Computed values

[GLLB-SC] Cd2HgMgSe4 (space group #25), under uniaxial strain of -1.5% in the [010] direction: calculated band gap = 1.31 eV
[PBE] Ba3P6N8O6 (space group P-3): calculated band gap = 4.59 eV
[HSE03] O4SiW (space group #65): calculated band gap = 0.00 eV
[HSE06@PBE] O12WY6 (space group #148): calculated band gap = 4.93 eV
[PBEsol] CrTe3Zn2 (space group #44): calculated band gap = 0.00 eV
[PBE0@PBE] Ge3N8Si3 (space group #6): calculated band gap = 5.54 eV
[PBEsol] monoclinic ZrO2 (space group P21/c), +1% uniaxial strain along [010]: calculated band gap = 3.59 eV [observed: unstrained ZrO2 (P21/c): band gap = 5.3 eV]
[LDA] Cr3O8Sn (space group #12), +0.75% biaxial strain parallel to (001): calculated band gap = 0.00 eV
[PBE] Ag2CuSn (space group Pmm2), +2% biaxial strain in the (010) plane: calculated band gap = 0.00 eV
[HSE06] B1 PbSe, +1.6% biaxial strain parallel to (001): calculated band gap = 0.97 eV [observed: unstrained PbSe (Fm-3m): band gap = 0.28 eV (300 K)]
[r2SCAN] beta-GaN: calculated band gap = 2.14 eV [observed: band gap = 3.3 eV (zincblende, 0 K, direct)]
[PBE] Nb3S6Sr (space group #160): calculated band gap = 0.00 eV
[optB88-vdW] Au2BrCl (space group #156): calculated band gap = 0.00 eV
[GW (G0W0 from PBE)] cubic CaF3Tl, constrained to the CsCaF3 lattice: calculated band gap = 7.03 eV
[LDA] AgH2AlCO5 (space group #74), constrained to the NaH2AlCO5 lattice: calculated band gap = 2.48 eV
[PBEsol] CdSn3Te4 (space group #215): calculated band gap = 0.00 eV [observed: CdSn3Te4 (rock salt, Fm-3m): optical gap = 0.8 eV (film, 298 K, direct, approximate, optical transmission)]